Simulation summary

When unstrained ZnO (P63mc) is measured, the volume is 11.90 Å³/atom (293 K, diffraction). We ran PBEsol on ZnO (F-43m) (+0.75% biaxial strain in the (001) plane) and found that its volume is 11.8 Å³ per atom.

As measured, unstrained Rb (Im-3m) has a volume of 88.37 Å³/atom (77 K, diffraction). We ran PBE+SOC on bcc Rb ((001) plane strained biaxially by +0.8%) and found that its volume is 74.3 Å³ per atom.

When cubic ordered Rb0.25K0.75F (No. 221) is calculated with rSCAN, the volume is 19.5 Å³ per atom.

We ran PBEsol on tetragonal Hf2TiN3 (No. 139) and found that its volume is 10.8 Å³ per atom.

When rhombohedral MoTiN2 (No. 160) is calculated with r2SCAN, the volume is 12.0 Å³ per atom.

When Ba2N (R-3m) is measured, the volume is 35.03 Å³/atom (293 K, diffraction). We ran revPBE on Ba2N (R-3m) and found that its volume is 34.9 Å³ per atom.

In the lab, BAs (F-43m) shows a volume of 13.63 Å³/atom (diffraction). When cubic BAs is calculated with SCAN, the volume is 13.6 Å³ per atom.

In experiments on MoIr (Pmma), the volume is 14.64 Å³/atom (diffraction). We ran PET-OMAD-S (machine-learned potential) on B19 MoIr and found that its volume is 14.5 Å³ per atom.

We ran LDA on cubic Ti4CN3 (No. 221) and found that its volume is 9.2 Å³ per atom.

When tetragonal InBN2 (No. 115) ((110) plane strained biaxially by +0.5%) is calculated with PBEsol, the volume is 9.9 Å³ per atom.

Measurements on unstrained Zr2Ag (I4/mmm) find a volume of 21.08 Å³/atom (diffraction). When tetragonal Zr2Ag (No. 139) ((001) plane strained biaxially by +0.75%) is calculated with AM05, the volume is 20.7 Å³ per atom.

We ran PET-OMAD-S (machine-learned potential) on Cs2AgBiBr6 double perovskite (1.5 GPa) and found that its volume is 33.3 Å³ per atom.

When B2 CoAl (+1% [001] uniaxial strain) is calculated with optB88-vdW, the volume is 11.5 Å³ per atom.

When K2S (Fm-3m) at ambient pressure is measured, the volume is 33.65 Å³/atom (diffraction). We ran PBE on cubic K2S (No. 225) (6 GPa) and found that its volume is 28.0 Å³ per atom.

We ran PBE on monoclinic ordered Ta0.5Nb0.5Mo (No. 10) and found that its volume is 16.9 Å³ per atom.

We ran r2SCAN on tetragonal IrAgCu2 (No. 119) and found that its volume is 13.7 Å³ per atom.